Simulation summary

HSE06 gives UKCs2Cl6 (space group Fm-3m, cubic) a calculated energy band gap of 2.6 eV.
r2SCAN predicts that TiNa4S4 (space group P-42_1c, tetragonal) has a calculated energy band gap of 2.6 eV.
When CsSbS6 (P21/c) is measured, the band gap is 2.25 eV (experimental gap quoted from McCarthy and Kanatzidis). r2SCAN+rVV10 predicts that CsSbS6 (space group P2_1/c, monoclinic) has a calculated energy band gap of 1.8 eV.
r2SCAN gives PtRh2Ni (space group P4/mmm, tetragonal) a calculated energy band gap of 0.0 eV.